Simulation summary

Experiment gives CdAs2 (I4122) a formation enthalpy of -23.4 kJ/mol (emf of a molten-salt cell). We ran SevenNet-0 (machine-learned potential) on CdAs2 in I4122 and found that its formation energy is -0.1 eV atom⁻¹. When rhombohedral iron boride FeB$_{2}$ in #166 is calculated with PBEsol, the formation energy is -0.2 eV atom⁻¹. We ran LDA on RuPtGaAl in F-43m and found that its formation energy is -0.7 eV atom⁻¹. When orthorhombic Ta-Ti-Au compound TaTiAu$_{8}$ in #65 is calculated with vdW-DF-cx (remark: doubtful: it includes the strain energy of another functional's geometry), the formation energy is -0.1 eV atom⁻¹. When tetragonal Rh-Pt-Ga compound Rh$_{2}$PtGa in #123 is calculated with PBEsol, the formation energy is -0.3 eV atom⁻¹. We ran vdW-DF2 on hexagonal Ti$_{3}$C$_{2}$Si in #194 and found that its formation energy is -0.8 eV atom⁻¹. We ran rVV10 on tetragonal silver tungsten selenide Ag$_{2}$WSe$_{4}$ in #121 and found that its formation energy is -0.2 eV atom⁻¹. We ran LDA on tetragonal manganese phosphide Mn$_{2}$P in #140 (remark: doubtful: it includes the strain energy of another functional's geometry) and found that its formation energy is -0.4 eV atom⁻¹. When cubic Ca-Zn-Al compound CaZnAl in #216 is calculated with MS1, the formation energy is -0.1 eV atom⁻¹. We ran r2SCAN+D3(BJ)-ATM on tetragonal silver copper aluminum selenide AgCuAl$_{2}$Se$_{4}$ in #121 and found that its formation energy is -0.7 eV atom⁻¹. When BaSb2As2O11 in R-3m is calculated with PBEsol, the formation energy is -1.5 eV atom⁻¹. We ran PET-OMAD-S (machine-learned potential) on tetragonal SnGeSi$_{4}$ in #119 and found that its formation energy is 0.1 eV atom⁻¹. When Al2Ga2TeSSe4 in Pm is calculated with rVV10, the formation energy is -0.6 eV atom⁻¹. When tetragonal Mn-Co-Ga compound Mn$_{2}$CoGa in #99 is calculated with LDA (remark: doubtful: it includes the strain energy of another functional's geometry), the formation energy is 0.2 eV atom⁻¹. We ran WC on cubic Ti-Mo-Ru compound Ti$_{2}$MoRu in #225 and found that its formation energy is -0.4 eV atom⁻¹. We ran WC on MnAu2 in I4/mmm and found that its formation energy is -0.1 eV atom⁻¹. When trigonal ordered Mg$_{0.375}$Zn$_{0.625}$S$_{0.625}$Se$_{0.375}$ in #156 is calculated with LDA, the formation energy is -1.0 eV atom⁻¹. We ran rVV10 on orthorhombic Ta-Zr compound TaZr$_{3}$ in #25 (remark: doubtful: it includes the strain energy of another functional's geometry) and found that its formation energy is 0.2 eV atom⁻¹. When HfTiVN3 in P3m1 is calculated with PET-OMat-S (machine-learned potential), the formation energy is -1.5 eV atom⁻¹. We ran r2SCAN+rVV10 on trigonal ordered ZrS$_{0.5}$SeTe$_{0.5}$ in #156 (remark: doubtful: it includes the strain energy of another functional's geometry) and found that its formation energy is -1.5 eV atom⁻¹. We ran r2SCAN on orthorhombic calcium magnesium carbide CaMgC$_{4}$ in #65 and found that its formation energy is 0.0 eV atom⁻¹. When monoclinic Rb$_{5}$InC$_{2}$O$_{6}$F$_{2}$ in #6 is calculated with PBEsol, the formation energy is -1.9 eV atom⁻¹. We ran N12 on rhombohedral NiCo$_{3}$GeSi$_{3}$ in #146 and found that its formation energy is -0.7 eV atom⁻¹. We ran LDA on tetragonal titanium tantalum vanadium germanide Ti$_{2}$TaVGe$_{2}$ in #115 and found that its formation energy is -0.6 eV atom⁻¹.